First-principles data

## Li2BeSiTe4 (I-4)
r²SCAN+rVV10 results
average on-site harmonic force constant for lithium: 39 N/m
average on-site harmonic force constant for beryllium: 96 N/m
average on-site harmonic force constant for silicon: 190 N/m
average on-site harmonic force constant for tellurium: 111 N/m

## stannite-type Cu2FeGeSe4
DFT (r2SCAN) results
rms vibrational amplitude of copper along a single axis at T = 0 K: 0.053 Å
rms vibrational amplitude of iron along a single axis at T = 0 K: 0.048 Å
rms vibrational amplitude of germanium along a single axis at T = 0 K: 0.042 Å
rms vibrational amplitude of selenium along a single axis at T = 0 K: 0.043 Å

## tetragonal La4310
r²SCAN+U results
volume: 12.2 Å³/atom
experimental value: La4Ni3O10 (Cmce): volume 12.16 Å³/atom (diffraction)

## MoBr3 (P63/mcm), at 600 K
r²SCAN+U+rVV10 results
frequency at which the normalised accumulated lattice thermal conductivity reaches 50%: 48 cm^-1
frequency at which the normalised accumulated lattice thermal conductivity reaches 90%: 209 cm^-1

## Co2 Ga1 Nb2 Sb1 (I-42d)
r²SCAN + spin-orbit coupling results
remark: The undoped crystal's own electrons and holes change the coefficient by 10 μV/K or more up to 10¹⁹ per cm³ at 900 K, and the second set's often at heavier doping and lower temperature too. Those values hang on the gap, and on giving electrons and holes the same relaxation time. HSE06 gives these bands a gap of 1.22 eV
S_undoped(600 K): 20 uV/K
S_undoped(900 K): -73 uV/K

## Lu2 O7 Ta2 (Fd-3m)
DFT (r2SCAN) results
remark: has imaginary modes
most negative vibrational frequency of the lattice: -227 cm^-1

## B6 F2 Li2 O9 (Cc)
DFT (r2SCAN) results
remark: without LO-TO splitting
highest-frequency Γ mode without LO–TO splitting: 1567 cm^-1

## Ca3 Ir1 O6 (P2_1/c)
DFT (r2SCAN) results
energy above the convex hull: 0.0 meV per atom
cohesion energy: 5.40 eV atom⁻¹
mass density: 5.31 g/cc
E_form (SOC): -2.371 eV atom⁻¹

## Al6 Cd4 Mo1 O16 (I-43m)
DFT (r2SCAN) results
remark: signs depend on the cell's orientation
SHG coefficient d14: 0.65 pm/V

## thiospinel Ni2CoS4 (Fd-3m)
DFT (r2SCAN) results
rms vibrational amplitude of nickel along a single axis at T = 0 K: 0.040 Å
rms vibrational amplitude of cobalt along a single axis at T = 0 K: 0.041 Å
rms vibrational amplitude of sulfur along a single axis at T = 0 K: 0.047 Å

## Mn5 O8 V1 (C2/m)
r²SCAN+U results
d_NN(V–O): 1.71 Å
d_NN(Mn–O): 1.89 Å

## magnesium indium oxide (Imma), at 300 kelvin
DFT (r2SCAN) results
lattice thermal conductivity along the a axis: 19 W/mK
κ_L along b: 22 W/mK
κ_lat (c axis): 18 W/mK

## In3O3N (R-3m)
hybrid DFT (HSE06) results
electronic dielectric constant: 4.79
n: 2.19
birefringence: 0.054
optical reflectivity at photon energies below E_g: 0.139
electronic polarizability volume: 12.8 Å³ per formula unit

## Ba1 Mn1 Se2 (P2_1/c)
r²SCAN+rVV10 results
rms displacement of Se along the a axis at 298 K: 0.113 Å
rms vibrational amplitude of Se in the b direction at 298 K: 0.106 Å
298 K rms displacement ⟨u_c²⟩^(1/2) of selenium atoms: 0.127 Å

## As1 Ca1 Sb1 Sr1 Zn1 (Cmc2_1), n-type conduction
r²SCAN + spin-orbit coupling results
remark: The undoped crystal's own electrons and holes change the coefficient by 10 μV/K or more up to 10¹⁸ per cm³ at 900 K, and the second set's often at heavier doping and lower temperature too. Those values hang on the gap, and on giving electrons and holes the same relaxation time. r2SCAN usually makes a gap too narrow. HSE06 gives these bands a gap of 0.83 eV
maximum power factor divided by relaxation time at room temperature: 4.1 ×10¹⁰ W/(m K² s)
maximum power factor divided by relaxation time at 600 K: 12 ×10¹⁰ W/(m K² s)
maximum power factor divided by relaxation time at 900 K: 24 ×10¹⁰ W/(m K² s)

## Be1 Na2 Se2 (Ibam)
DFT (r2SCAN) results
average on-site harmonic force constant for sodium: 31 N/m
average on-site harmonic force constant for beryllium: 100 N/m
average on-site harmonic force constant for selenium: 95 N/m

## indium antimonate (P2_1/c)
DFT (r2SCAN) results
rms vibrational amplitude of indium along a single axis at T = 298 K: 0.065 Å
rms vibrational amplitude of antimony along a single axis at T = 298 K: 0.052 Å
rms vibrational amplitude of oxygen along a single axis at T = 298 K: 0.077 Å

## Ag1 S4 Sc1 Sn1 (Imma), hole carriers
r²SCAN + spin-orbit coupling results
remark: The undoped crystal's own electrons and holes change the coefficient by 10 μV/K or more up to 10¹⁹ per cm³ at 600 K and up to 10²⁰ at 900 K, and the second set's often at heavier doping and lower temperature too. Those values, of which some even have their sign reversed, hang on the gap, and on giving electrons and holes the same relaxation time. r2SCAN usually makes a gap too narrow. HSE06 gives these bands a gap of 0.92 eV
maximum S²σ/τ at room temperature for abs(S) ≥ 100 μV/K: 13 ×10¹⁰ W/(m K² s)

## SrFeAlO4 (I-4)
r²SCAN+U results
phonon contribution to the Helmholtz free energy (T = 50 K): 69 meV per atom
phonon contribution to the Helmholtz free energy (T = 100 K): 66 meV per atom
phonon contribution to the Helmholtz free energy (T = 200 K): 55 meV per atom
phonon contribution to the Helmholtz free energy (T = 298 K): 36 meV per atom
phonon contribution to the Helmholtz free energy (T = 600 K): -57 meV per atom
phonon contribution to the Helmholtz free energy (T = 1000 K): -235 meV per atom

## yttrium formate (R3m)
DFT (r2SCAN) results
largest component of the Pockels tensor: 3.10 pm/V
max. electro-optic FOM (n³r): 15.8 pm/V
largest n³r divided by the dielectric constant along the field: 2.06 pm/V

## BiScO3 (R3c)
DFT (r2SCAN) results
electronic dielectric constant: 5.43
ε_ion: 29.7
n: 2.33
birefringence: 0.070
optical reflectivity at photon energies below E_g: 0.160
electronic polarizability volume: 9.82 Å³ per formula unit

## Al1 O6 Pt1 Ta1 (P4_2nm), n-type conduction
r²SCAN + spin-orbit coupling results
maximum power factor divided by relaxation time at room temperature: 15 ×10¹⁰ W/(m K² s)
maximum power factor divided by relaxation time at 600 K: 38 ×10¹⁰ W/(m K² s)
maximum power factor divided by relaxation time at 900 K: 57 ×10¹⁰ W/(m K² s)

## As1 P1 Sn1 Zn1 (I2_12_12_1)
DFT (r2SCAN) results
rms vibrational amplitude of zinc along a single axis at T = 0 K: 0.048 Å
rms vibrational amplitude of tin along a single axis at T = 0 K: 0.038 Å
rms vibrational amplitude of arsenic along a single axis at T = 0 K: 0.041 Å
rms vibrational amplitude of phosphorus along a single axis at T = 0 K: 0.049 Å

## Cs3(NH3)4F3 (I-43d)
DFT (r2SCAN) results
wavenumber of the most intense infrared band: 3389 cm^-1
band strength A of the most intense IR absorption: 2382 km/mol
total infrared absorption intensity: 7038 km/mol
highest LO frequency of the IR-active modes: 3404 cm^-1